According to r²SCAN+U, Mn<sub>2</sub>GeRuO<sub>6</sub> in R3 (remark: the magnetic order is undecided) has a maximum atomic magnetic moment μ<sub>max</sub> of 4.11 Bohr magnetons, a volume magnetization μ<sub>0M</sub> of 0.90 T, an absolute value of the spin polarization at E<sub>F</sub> of 100 % and a min(E<sub>non</sub>-FM) − E<sub>FM</sub> of 4 meV per magnetic atom.
At the r2SCAN meta-GGA level, orthorhombic cobalt ditelluride in Pnnm shows a formation energy of -0.2 eV/atom. Measurements on it find a formation enthalpy of -19.5 kcal/mol, or -0.282 eV/atom (measured at 603-723 K, corrected to 298 K with estimated heat capacity change, emf cell).
At the r²SCAN+rVV10 level, Na2CuBe3P3 in Cm shows a rigidity modulus of 42 GPa and a Young's modulus of 103 GPa.
At the HSE06 hybrid DFT level, MgBe2O3 in Pca21 shows a calculated bandgap energy of 6.6 eV.
At the DFT (PBE) level, PbMnF4 in Cmc21 shows a density ρ of 5.96 g/cm^3, an E<sub>hull</sub> (compound itself excluded from the hull) of 16 meV per atom and an E<sub>coh</sub> per atom of 4.25 eV/atom.
According to r2SCAN meta-GGA, VNi<sub>5</sub>Be<sub>2</sub> in P4/mmm has a rigidity modulus of 109 GPa and a Young's modulus of 279 GPa.
According to r²SCAN+U, cobalt sesquioxide (Co<sub>2</sub>O<sub>3</sub>) in C2/m has a maximum atomic magnetic moment μ<sub>max</sub> of 2.75 Bohr magnetons, a volume magnetization μ<sub>0M</sub> of 0.00 T and a min(E<sub>non</sub>-FM) − E<sub>FM</sub> of -148 meV per magnetic atom.
At the HSE06 hybrid DFT level, AgErSe<sub>2</sub> in P2<sub>1</sub>2<sub>1</sub>2<sub>1</sub> (remark: 4f levels left out) shows a calculated smallest direct gap of 2.01 eV.
According to r²SCAN+rVV10, cesium monoantimonide (CsSb) in P2<sub>1</sub>/c has a net magnetization of 0.0 Bohr magnetons per atom.
At the DFT (PBE) level, SrCaS<sub>2</sub> in R-3m shows a formation energy of -2.2 eV/atom.
According to r²SCAN linear response, mean field, LuFeO3 in R3c has a mean-field T_N from linear-response exchange constants of 863 K.
According to r²SCAN+rVV10, Cs<sub>2</sub>KBiCl<sub>6</sub> in P4<sub>2</sub>/m has a calculated smallest direct gap of 4.25 eV. When Cs2KBiCl6 (Fm-3m) is measured, the optical gap is 3.35 eV (powder, diffuse reflectance).